compound	symmetry	case	functional	remark	result	measured
AuSrBaP	F$\bar{4}$3m, #216	-	HSE06 hybrid DFT	-	elastic constant C$_{44}$ 16.87 GPa; Poisson's ratio (Voigt–Reuss–Hill average) 0.267; longitudinal sound velocity v$_l$ (polycrystalline) 3.374 km/s; polycrystalline transverse sound velocity 1.903 km/s; elastic Debye temperature θ$_D$ 205.8 K	-
wurtzite MgS	P63mc	-	r2SCAN meta-GGA	-	volume 22.6 Å³ per atom	MgS (Fm-3m): volume 17.61 Å³/atom (diffraction)
NbTiZrN$_3$	P312, #149	-	HSE06 hybrid DFT	-	formation energy per atom -1.30 eV per atom	-
InCu$_5$	C2/m, #12	-	HSE06 hybrid DFT	-	average DOS within approximately ±0.2 eV of the Fermi level 0.240 states/eV per atom	-
AlInPAs	P3m1, #156	-	r2SCAN meta-GGA	-	lowest zone-centre optic mode frequency (negative when imaginary) 44.57 cm-1; mean electronic dielectric constant ε$_∞$ 8.885; n$_∞$ (orientational average) 2.981	-
CuIrMg$_4$	I422, #97	-	DFT-LDA	-	formation energy per atom -0.26 eV per atom	-
AgIrTi$_2$	P4/mmm, #123	at the lattice parameters of Sc$_2$IrAg	r2SCAN meta-GGA	without LO-TO splitting	top zone-centre optical mode 236 cm-1	-
AgIrTi$_4$	P4/mmm, #123	pressure: 8 GPa	r2SCAN meta-GGA	-	average DOS within approximately ±0.2 eV of the Fermi level 0.476 states/eV per atom	-
Mg$_3$PBrI$_2$	Pm, #6	-	r²SCAN+SOC	-	calculated band-gap energy 2.79 eV	-
cubic CaSiO3 perovskite	Pm-3m	+4.5% biaxial strain in the (110) plane, other dimensions held	DFT-LDA	-	static dielectric constant κ 43.3	unstrained CaSiO3 (wollastonite, P-1): static permittivity 6 (at 10 kHz)
α′-InAg$_3$	-	-	PET-MAD-S 1.6 (machine-learned potential)	without LO-TO splitting	top zone-centre optical mode 145 cm-1	-
Hg$_6$Se$_4$TeS	Cm, #8	-	vdW-DF-C09	-	calculated band-gap energy 0.00 eV	-
CdCs$_2$S$_2$	Ibam, #72	+1.6% (010) biaxial strain	MACE-MPA-0 (machine-learned potential)	-	strain energy 2.238 meV/atom; mean in-plane stress σ$_∥$ (positive = tensile) 0.609 GPa	-
RuIr$_3$	P4/mmm, #123	-	PBEsol+DMFT	-	calculated band-gap energy 0.00 eV	-
TiSi$_2$C$_3$	I$\bar{4}$m2, #119	+1.5% strain applied along the [001] axis	MACE-MPA-0+D3(BJ) (machine-learned potential)	-	strain energy 0.969 meV/atom; axial stress under uniaxial loading (tensile positive) 1.905 GPa	-
Zn$_2$Si$_2$Bi$_3$Sb	C2, #5	-	SevenNet-l3i5 (machine-learned potential)	-	lowest zone-centre optic mode frequency (negative when imaginary) 34.69 cm-1	-
Rb2PdF3Cl	Amm2	-	DFT (PBEsol)	-	calculated E$_g$^dir 1.695 eV	-
BiAsS	C2/m, #12	pressure: 1 GPa	r²SCAN+D3(BJ)	-	volume 24.8 Å³ per atom	-
ScSb3Se4Te2	Cm	-	r²SCAN+D3(BJ)	-	lattice parameter along the a axis 19.93 Å; b 4.031 Å; c 7.257 Å; density 5.625 g/cm3; avg. NN distance r$_{NN}$ 2.736 Å; β (conventional cell) 96.30 degrees	-
TiS$_3$	Cmcm, #63	+1.5% (010) biaxial strain	r²SCAN+D3(BJ)	-	volume 19.1 Å³ per atom	unstrained TiS3 (P21/m): volume 18.12 Å³/atom (293 K, diffraction)
ordered TiCd$_{0.75}$Hg$_{0.25}$	I4/mmm, #139	-	HSE06 hybrid DFT	-	formation energy per atom -0.09 eV per atom	-
Cd$_2$Si$_2$PSb$_3$	C2, #5	-	WC	-	volume 27.3 Å³ per atom	-
InNaSe$_2$	R$\bar{3}$m, #166	-	PBEsol+D3(BJ)	-	volume 22.5 Å³ per atom	volume 23.79 Å³/atom (diffraction)
Ga$_4$Cu$_2$As$_2$SeS$_3$	C2, #5	-	r2SCAN meta-GGA	-	formation energy per atom -0.58 eV per atom	-
rock-salt InP	Fm-3m	+1% biaxial strain in the (110) plane, other dimensions held	r2SCAN meta-GGA	-	lowest zone-centre optic mode frequency (negative when imaginary) 136.4 cm-1	-
OsTi$_2$	P$\bar{3}$m1, #164	-	SCAN	-	calculated band-gap energy 0.00 eV	-
L12-ordered CuAu$_3$	-	-4.5% axial strain along [111] at fixed cross-section	r²SCAN+D3(BJ)	-	strain energy 26.09 meV/atom; axial stress under uniaxial loading (tensile positive) -12.66 GPa	-
4H-SiC	-	+0.5% (10$\bar{1}$0) biaxial strain	GFN1-xTB (tight binding)	-	volume 11.4 Å³ per atom	unstrained SiC (R3m): volume 10.33 Å³/atom (diffraction)
Al2TaNbO8	Immm	-	HSE06 hybrid DFT	-	calculated band-gap energy 3.12 eV	-
GaRbGe	P6$_3$/mmc, #194	-	rSCAN	-	conduction-band effective mass 0.26 m0	-
LiAgRh$_4$	Pmmm, #47	+2.4% shear, axes [010] and [001]	HSE06 hybrid DFT	-	calculated band-gap energy 0.00 eV	-
SnTiZn$_2$O$_6$	R3, #146	at the lattice parameters of Zn$_2$HfSnO$_6$	DFT (PBEsol)	without LO-TO splitting	top zone-centre optical mode 624 cm-1	-